Zn$_3$Hg$_2$Se$_2$Te$_3$ in R3m, No. 160, using the Cd$_2$Zn$_3$Se$_2$Te$_3$ cell parameters / M06-SX / computed smallest direct gap: 0.386 eV
Sn$_2$Mg in C2/m, No. 12, using the InSn$_2$ cell parameters / HISS / density of states within about 0.2 eV of the Fermi level: 0.463 states/eV per atom / mean Fermi velocity: 10.70 10⁵ m/s
SnEuSeTe in R$\bar{3}$m, No. 166 / r2SCAN / formation energy: -1.2 eV/atom
Al$_2$Ga$_2$N$_3$As in P3m1, No. 156, pressurized to 5 GPa / HSE06 / lowest optical phonon at the zone centre (negative if imaginary): 51.65 cm⁻¹
NiAs-type barium oxide in P6$_3$/mmc, No. 194, +2.4% axial strain in the [1$\bar{1}$00] direction / B3LYP / computed band gap: 4.2 eV; vs lab value: unstrained BaO (rocksalt, Fm-3m): band gap 4.0 eV
CuRhZr$_4$ in Cmmm, No. 65 / rev-vdW-DF2 / density of states within about 0.2 eV of the Fermi level: 0.574 states/eV per atom
Al$_3$As$_2$Sb in P3m1, No. 156 / PBEsol / bulk modulus: 64 GPa
Rb$_3$ClIBr in Imm2, No. 44 / r2SCAN+D3(BJ)-ATM / static dielectric constant: 5
CdZn$_3$S$_4$ in Amm2, No. 38 / HISS+SOC / computed band gap: 3.5 eV; vs lab value: Cd0.25Zn0.75S (alloy, P63mc): band gap 3.2 eV (film, optical absorption)
Pb$_2$NaKBr$_6$ in R3, No. 146, +2.4% axial strain in the [1$\bar{1}$00] direction / PBEsol / volume: 35 Å³/atom
Al$_4$Sb$_3$As in R$\bar{3}$m, No. 166, pressurized to 4.5 GPa / PET-MAD-S 1.6 (machine-learned potential) / volume: 21 Å³/atom
barium metasilicate (BaSiO$_3$) in Pm$\bar{3}$m, No. 221, using the SrSiO$_3$ cell parameters / r2SCAN (remark: without LO-TO splitting) / highest zone-center phonon frequency: 625 cm-1